First-principles data

- A15 V3Ge (space group Pm-3n): hybrid DFT (HSE06) magnetic moment 0.30 Bohr magnetons per atom
- Cr2AlC MAX phase (space group P63/mmc): LAK (remark: in its own antiferromagnetic order) magnetic moment 0.00 Bohr magnetons per atom
- VCl3 (space group R-3): r2SCAN0 magnetic moment 0.50 Bohr magnetons per atom
- As2 Na2 O1 Ti2 (space group I4/mmm): BEEF-vdW (remark: in its own antiferromagnetic order) magnetic moment 0.00 Bohr magnetons per atom
- Sn3 Y5 (space group P63/mcm): HSE06+D3 magnetic moment 0.00 Bohr magnetons per atom
- MoI2 (space group Cmce): r2SCAN+D4 magnetic moment 0.00 Bohr magnetons per atom
- Cl4 Cu1 Rb2 (space group Cmce): BLYP magnetic moment 0.14 Bohr magnetons per atom
- CuAl2-type FeGe2: optB88-vdW (remark: in its own antiferromagnetic order) magnetic moment 0.00 Bohr magnetons per atom
- Ni3 O6 Te1 (space group R3): hybrid DFT (HSE06) (remark: in its own antiferromagnetic order) magnetic moment 0.00 Bohr magnetons per atom
- marcasite CrSb2: r2SCAN+rVV10 (remark: in its own antiferromagnetic order) magnetic moment 0.00 Bohr magnetons per atom; vs lab value: CrSb2 (I4/mcm): saturation moment per atom 0.4 μB (saturation moment)
- Ce1 Pt2 (space group Fd-3m): r2SCAN+D3 magnetic moment 0.33 Bohr magnetons per atom
- jacobsite (MnFe2O4): optB88-vdW magnetic moment 0.71 Bohr magnetons per atom; vs lab value: saturation moment per atom 0.714 μB (extrapolated to 0 K)
- NaCrSi2O6 pyroxene: r2SCAN+D4 magnetic moment 0.30 Bohr magnetons per atom
- olivine LiFePO4: r2SCAN+D4 (remark: in its own antiferromagnetic order) magnetic moment 0.00 Bohr magnetons per atom; vs lab value: saturation moment per atom 0.6286 μB (orthorhombic olivine, single crystal, in a saturating field, 5 K, pulsed-field magnetization)
- Ni3 O8 V2 (space group Cmce): vdW-DF-cx (remark: in its own antiferromagnetic order) magnetic moment 0.00 Bohr magnetons per atom
- 1T-CrTe2 (space group P-3m1): vdW-DF2 magnetic moment 0.85 Bohr magnetons per atom; vs lab value: saturation moment per atom 0.7 μB (magnetisation)